Computed values

orthorhombic LaInO3 (Pnma); optB88-vdW; enthalpy of formation: -2.76 eV per atom
IrSe2 (Pnma, #62); r²SCAN; unit-cell edge length a: 21.139 Å; b: 3.761 Å; lattice parameter c: 5.979 Å [observed: a = 20.94, b = 3.74, c = 5.93 Å (diffraction, on the paper's own axes)]
HfRh3 (Pm-3m); r2SCAN+rVV10; mean atomic volume: 14.9 Å³ per atom [observed: volume 14.96 Å³/atom (diffraction)]
cubic SrF2 (Fm-3m), on the r2SCAN structure; G₀W₀@r2SCAN; calculated lowest direct bandgap: 11.10 eV
Cd3Cs2Te4 (Ibam, #72); HSE06+D3; unit-cell edge length a: 6.628 Å; b: 12.918 Å; lattice parameter c: 15.203 Å [observed: a = 6.667, b = 13.01, c = 15.39 Å (diffraction, on the paper's own axes)]
KTaO3 (Pm-3m), on the r2SCAN structure; G₀W₀@r2SCAN, plus r2SCAN's shift by spin-orbit coupling; calculated electronic band gap: 3.75 eV [observed: band gap 3.5 eV (perovskite)]
hcp Dy (P63/mmc, #194); r²SCAN; effective isotropic shear modulus μ: 26.4 GPa; E (polycrystalline average): 65.5 GPa; polycrystalline Poisson's ratio ν: 0.240; elastic constant C11: 78.0 GPa; elastic constant C12: 25.9 GPa; elastic constant C13: 22.1 GPa [observed: shear modulus 24.7 GPa (α, hcp, 300 K), Young's modulus 63 GPa (293 K), Poisson's ratio 0.238 (hcp), C11 74 GPa (hexagonal, single crystal, 298 K), C12 26.16 GPa (hexagonal, single crystal, 298 K), C13 21.8 GPa (hexagonal, single crystal, 298 K)]
chalcopyrite As2CdGe (I-42d, #122); RPBE; mean atomic volume: 27.2 Å³ per atom
Au2K2S4Sn (P-1, #2); AM05; unit-cell edge length a: 7.409 Å; b: 8.400 Å; lattice parameter c: 9.333 Å; angle between the b and c axes: 71.50 °; β: 82.43 °; unit-cell parameter γ: 68.28 °
L21 Co2GaV; HSE06+D3; Co spin moment: 1.45 μ_B; V spin moment: 0.52 μ_B
AsI3 (R-3); vdW-DF2; enthalpy of formation: -0.20 eV per atom [observed: formation enthalpy -58.2 kJ/mol (D0_5, trigonal, 298 K)]
GaS9SbTb4 (Aea2, #41); HSEsol (remark: 4f levels left out); calculated lowest direct bandgap: 3.08 eV [observed: band gap 2.44 eV (orthorhombic)]
B6Eu (Pm-3m, #221); GGA-PBEsol; effective isotropic shear modulus μ: 106 GPa; E (polycrystalline average): 261 GPa; polycrystalline Poisson's ratio ν: 0.227; elastic constant C11: 453 GPa; elastic constant C12: 12.0 GPa; elastic constant C13: 12.0 GPa [observed: C11 415 GPa (single crystal, 200 K, ultrasonic), C12 42 GPa (single crystal, 200 K, ultrasonic)]
hcp Tm (P63/mmc, #194); revTPSS; mean atomic volume: 29.1 Å³ per atom [observed: volume 30.27 Å³/atom (diffraction)]
magnesite (MgCO3) (R-3c); revTPSS; incompressibility: 110 GPa [observed: bulk modulus 100 GPa]
L12-ordered Fe3Pt; rev-vdW-DF2; mean atomic volume: 12.8 Å³ per atom [observed: volume 14.49 Å³/atom (diffraction)]
KBH4 (P42/nmc); B3LYP; calculated lowest direct bandgap: 7.90 eV
cotunnite (PbCl2) (Pnma), on the r2SCAN+rVV10 structure; HISS; calculated lowest direct bandgap: 5.40 eV [observed: band gap 4.88 eV (orthorhombic, 298 K)]
perovskite KNiF3 (Pm-3m); vdW-DF2; Ni spin moment: 1.58 μ_B [observed: ordered moment 1.9 μB (perovskite, for Ni, neutron diffraction)]
Heusler MnNi2Sn (Fm-3m, #225); GGA-PBE; enthalpy of formation: -0.15 eV per atom [observed: formation enthalpy -119 kJ/mol (give or take 0.03, by high-temperature direct reaction calorimetry)]
K2B4O7 (P-1); SCAN; calculated electronic band gap: 5.50 eV
AsNaS2 (P21/c, #14); HSEsol; calculated electronic band gap: 2.06 eV [observed: band gap 2.23 eV]
CdCuO6Se2 (P21/c, #14); vdW-DF3-opt2; mean atomic volume: 14.2 Å³ per atom [observed: volume 14.13 Å³/atom (293 K, diffraction)]
D022 Al3Nb; PET-OMATPES (a learned potential that was trained on r2SCAN), at its own relaxed structure and not DFT's; mean atomic volume: 15.8 Å³ per atom